formula  space group  case  theory  remark  theoretical band gap [eV]  experimental value
InGaPAs  R3m  in the InGaPSb lattice  HSE  -  0.2  -
titanium hafnium niobium carbide (Ti2Hf3Nb2C7)  Imm2  at 5 GPa  GGA-PBE  -  0.0  -
galena (PbS)  Fm-3m  -  GW (G0W0 from PBE)  -  0.8  band gap = 0.41 eV (cubic, 298 K)
intermetallic FePdNi  Imm2  uniaxial strain ∥ [010]: -2%  GGA-PBEsol  -  0.0  -
WSe2  -  sheet  AM05  -  1.7  -
ordered W0.6Mo0.4Si2  Fmmm  -  GGA-PBEsol  -  0.0  -
zircon-type scandium phosphate  -  biaxially strained by +0.5% in the (001) plane  HSE  -  6.7  unstrained ScPO4 (I41/amd): band gap = 7.2 eV
α-PbO2-type SnO2  Pbcn  -  GLLB-SC  -  3.5  SnO2 (Pbcn): band gap = 3.74 eV (film, optical transmission)
lanthanum silver titanium oxide (La2Ag2Ti3O10)  I4/mmm  at 5 GPa  SCAN  -  1.5  -
Sn4Se3STe4  -  two-dimensional (2D) nanosheet, biaxial in-plane strain ε = +2%  BLYP  -  0.0  -
CuCdS2  P-4m2  at 4 GPa  RPBE  -  0.0  -
Mo2SSeTe2  P3m1  biaxially strained by +2% in the (0001) plane  PBE0  doubtful  0.9  -
lead zirconium hafnium oxide (Pb2ZrHfO6)  P4mm  -  HSE  -  3.2  -
Sn4S3Se5  Cm  -  GW (G0W0 from PBE)  -  1.2  -
gold aluminum titanium oxide (AuAlTi2O6)  Pmm2  at 5 GPa  GLLB-SC  -  2.4  -
gallium aluminum oxide (GaAlO3)  R3m  uniaxial strain ∥ [1-100]: -2%  PBE+D3(BJ)  -  2.0  GaAlO3 (alloy, R-3c): band gap = 6.45 eV (film, XPS energy-loss onset)